[r²SCAN+rVV10] Tl2ThSnTe4 (C2/m): E_form = -0.8 eV per atom
[r²SCAN+rVV10] Ag₅Hg₄P₈Cl₅ (No. 12): computed Kane energy at the minimum direct band gap = 0.00 eV
[r²SCAN] TlF-I (P4/nmm): Eg^dir (r2SCAN starting bands) = 3.33 eV
[r²SCAN+rVV10] AlSnO₃ (No. 162): D_calc = 4.70 g cm⁻³, decomposition energy ΔEd (compound minus competing phases) = 145 meV atom⁻¹, cohesive energy per atom = 5.57 eV per atom
[r²SCAN] Ba3V2O8 (R-3m): electron DOS mass = 5.15 m₀, m*e along the lightest axis = 2.19 m₀, maximum directional electron effective mass = 2.92 m₀, interband spacing to the next-higher band at the electron band edge = 0.36 eV, density of states effective mass of holes mdh = 5.61 m₀, effective hole mass mh* along the direction of smallest mass = 2.21 m₀
[r²SCAN+rVV10] BiCr₃S₆ (No. 12): cell volume per atom = 21 Å³/atom
[PET-MAD, anharmonic (SCPH), on a structure that the potential relaxed and DFT didn't] elpasolite K2NaScF6 (Fm-3m), temperature: 300: lowest static phonon frequency in the supercell at room temperature (SCPH, machine-learned potential) = -30 cm⁻¹, static frequency of the softest cell-doubling mode at room temperature (SCPH, machine-learned potential) = -30 cm⁻¹, degree of anharmonicity at room temperature with zero-point vibrations included (SCPH, ML potential) = 0.35, onset temperature of phonon stability (SCPH, ML potential) = 520 K, lattice anharmonicity σ at room temperature (SCPH with a machine-learned force field, zero-point effects omitted) = 0.35
[HSE06+D3] Cs₂PbI₂Br₂ (No. 139): computed VBM–CBM gap = 2.6 eV
[r²SCAN+rVV10, harmonic] Ti₂O₃(C₂O₄) (No. 12): softest optical mode frequency at the Γ point (r2SCAN, negative for an unstable mode) = 145 cm⁻¹, highest optical phonon frequency at the Gamma point calculated with r2SCAN without LO/TO splitting = 1705 cm⁻¹, r2SCAN frequency of the softest cell-doubling mode (imaginary shown as negative) = 32 cm⁻¹, largest imaginary phonon frequency (r2SCAN, given as negative, 0 if none) = 0 cm⁻¹, highest frequency in the r²SCAN phonon dispersion = 1797 cm⁻¹, avg. phonon freq. (DFT, r2SCAN) = 545 cm⁻¹
[r²SCAN] Li₂RhPdH (No. 129): computed VBM–CBM gap = 0.0 eV
[r²SCAN] Sr2MgWN4 (I-4): magnetization M = 0.0 μ_B/atom
[r²SCAN] YRe₂ (No. 227): E_form = -0.2 eV per atom [measured: YRe2 (P63/mmc): formation enthalpy = -32.45 kcal/mol (298 K)]
[r²SCAN+rVV10] YAgHg (No. 47): D_calc = 9.83 g cm⁻³, cohesive energy per atom = 3.17 eV per atom, electronic density of states at the Fermi level N(EF) = 0.49 per eV per atom
[r²SCAN] BaCa₂Au₄ (No. 71): D_calc = 8.96 g cm⁻³, cohesive energy per atom = 3.68 eV per atom, electronic density of states at the Fermi level N(EF) = 0.383 per eV per atom
[rev-vdW-DF2] Cs3Cl2 (R-3m): E_form = -1.7 eV per atom
[HSE] LiZr₃O₅N (No. 156): cell volume per atom = 11 Å³/atom
[r²SCAN+rVV10] Bi₂Br₃Cl₃ (No. 155): D_calc = 5.09 g cm⁻³, decomposition energy ΔEd (compound minus competing phases) = 28 meV atom⁻¹, cohesive energy per atom = 2.67 eV per atom
[r²SCAN with spin-orbit coupling] CaSn₂As₂ (No. 166): signed inversion gap at the r2SCAN level (positive if normal, negative if inverted) = -0.14 eV
[r²SCAN, of the electrons alone, at long wavelengths] NaBiCr₂O₈ (No. 119): refractive index = 2.107, birefringence Δn = 0.277
[r²SCAN+rVV10] KTlGe (No. 194): magnetization M = 0.0 μ_B/atom
[r²SCAN with independent particles and HSE06's gap, where absorption reaches 1 per μm] CdSiSe2S (P42/mnm) (remark: by direct transitions alone, 0.34 eV above the indirect gap): photon energy at which the absorption coefficient reaches 1 μm⁻¹ = 3.52 eV
[linear response in PBEsol] PdBi₂ (No. 205): λep = 0.46 [measured: PdBi2 (alpha, monoclinic centrosymmetric, C2/m): electron–phonon coupling constant = 0.54 (single crystal, by McMillan's formula, heat capacity with McMillan analysis)]
[GGA-PBEsol] LiMg₂Ga₂ (No. 83), wavelength: 250, thickness: 10: CIELAB yellow-blue coordinate b* = -2, C* = 2, total solar absorptance of a smooth, flat surface = 20 %, visible light transmission (VLT) at 10 nm film thickness = 18 %, spectral bandwidth of optical hyperbolicity = 0.00 eV, polarised reflectance contrast ΔR at 250 nm = 1 points
[HSE] Cs2CrSnCl6 (I4/mmm): computed Eg^dir = 2.07 eV, D_calc = 3.49 g cm⁻³
[r²SCAN+rVV10] Hg2ZnI2Br4 (C222): E_form = -0.6 eV per atom
[r²SCAN] lithium tungstate (No. 121): E_form = -2.4 eV per atom [measured: Li2WO4 (trigonal, R-3): formation enthalpy = -1604 kJ/mol]
[r²SCAN, of the electrons alone, at long wavelengths] AcScO3 (R3m): birefringence Δn = 0.041, refractive index = 2.005
[HSE] BaTiSi3O9 (P-6c2): computed VBM–CBM gap = 5.1 eV
[HSE] FeTiS (F-43m) (remark: without LO-TO splitting): highest optical phonon frequency at Γ = 329 cm⁻¹
[r²SCAN+rVV10] NaLiZnCl₄ (No. 7): D_calc = 2.24 g cm⁻³, decomposition energy ΔEd (compound minus competing phases) = 48 meV atom⁻¹, cohesive energy per atom = 3.18 eV per atom
[r²SCAN+rVV10] Ti2AlC MAX phase (P63/mmc): cell volume per atom = 14 Å³/atom
[r²SCAN] Lu2TiO5 (P-1) (remark: without LO-TO splitting): highest optical phonon frequency at Γ = 791 cm⁻¹